GW (G₀W₀@r2SCAN) predicts that NaTi2Ge2NOF18 (P21) (start: r²SCAN) has a calculated bandgap energy of 8.10 eV.
r2SCAN+rVV10 predicts that BiCu<sub>3</sub>O<sub>4</sub> (Pmmn) has a net spin moment of 0.00 μ_B/atom.
r²SCAN gives Na2Ga2Te3 (C2/m) a calculated bandgap energy of 1.54 eV.
AFQMC on cohesion (against r2SCAN) predicts that glaserite-type K<sub>3</sub>Na(SeO<sub>4</sub>)<sub>2</sub> has an AFQMC correction to the cohesive energy of 0.01 eV/atom.
r²SCAN gives Y<sub>4</sub>CoPd<sub>11</sub> (I4/mmm) a compression modulus of 134 GPa.
r2SCAN+U+rVV10 gives FeOBr (Pmmn) a formation enthalpy of -1.23 eV/atom.
r²SCAN gives CuHfF2 (P-4) a formation enthalpy of -2.50 eV/atom.
r2SCAN+rVV10 predicts that Sc<sub>4</sub>As<sub>3</sub> (R-3m) has a net spin moment of 0.00 μ_B/atom.
r2SCAN+rVV10 gives Y<sub>2</sub>FeS<sub>4</sub> (Cm) a calculated E<sub>g</sub>^dir of 0.42 eV.
r2SCAN+rVV10 gives AuInMoS<sub>4</sub> (P2) a D<sub>calc</sub> of 5.58 g/cc, an energy above the lowest-energy combination of other phases of 56 meV atom⁻¹ and an atomization energy per atom of 4.20 eV/atom.
vdW-DF-cx predicts that CuNbO<sub>3</sub> (C2/m) has a volume per atom of 13.6 Å³/atom. In the lab, it shows a volume of 13.54 Å³/atom (diffraction).
r²SCAN gives Zr2Co2Cd (P4/mbm) a volume per atom of 17.3 Å³/atom.
r²SCAN predicts that Y2MgMoO6 (Pmmn) (remark: the magnetic order is undecided) has a max. atomic moment of 1.03 μ_B, a μ<sub>0M</sub> of 0.00 T, an absolute spin polarisation at the Fermi level of 0.00 % and a ferromagnetic stabilization energy relative to the lowest competing magnetic order of 0.0 meV per magnetic atom.
r2SCAN+rVV10 predicts that Ir<sub>2</sub>MoO<sub>7</sub> (P2<sub>1</sub>/c) has a formation enthalpy of -1.40 eV/atom.
r²SCAN gives HfCrSn<sub>2</sub> (Pbam) a max. atomic moment of 3.17 μ_B, a μ<sub>0M</sub> of 0.00 T, an absolute spin polarisation at the Fermi level of 0.00 % and a ferromagnetic stabilization energy relative to the lowest competing magnetic order of -59 meV per magnetic atom.
r2SCAN+rVV10 gives Pm<sub>3</sub>TlC (Pm-3m) a rigidity modulus of 55 GPa and an elastic modulus (E) of 132 GPa.
r2SCAN+rVV10 gives SmPtGeBr<sub>7</sub> (P2<sub>1</sub>/m) a D<sub>calc</sub> of 5.19 g/cc and an energy above the lowest-energy combination of other phases of 46 meV atom⁻¹.
r2SCAN+rVV10 predicts that ZrVSbO7 (P21/c) has a D<sub>calc</sub> of 4.25 g/cc, an energy above the lowest-energy combination of other phases of 60 meV atom⁻¹ and an atomization energy per atom of 5.85 eV/atom.
HSE predicts that Hf<sub>2</sub>N<sub>2</sub>S (Immm) has a volume per atom of 16.6 Å³/atom.
r2SCAN+rVV10 gives Sc<sub>2</sub>SiSe<sub>5</sub> (C2/m) a volume per atom of 24.4 Å³/atom.
r²SCAN gives the Hf<sub>8</sub>C<sub>2</sub>N<sub>3</sub>(310) surface (C2/m) a vacuum work function of 3.50 eV.
r2SCAN+rVV10 gives the SiO<sub>2</sub>(001) surface (Cmc2<sub>1</sub>) (remark: may be polar) an E<sub>surf</sub> of 1.53 J m⁻². Experiment gives SiO2 (amorphous) a mean surface energy of 0.27 J/m² (surface enthalpy).
r²SCAN predicts that CaMn2Co5 (P-3m1) (remark: the magnetic order is undecided) has a net spin moment of 0.00 μ_B/atom.
r²SCAN predicts that Ti<sub>2</sub>CuZn<sub>3</sub> (P6<sub>3</sub>/mmc) has a formation enthalpy of -0.26 eV/atom.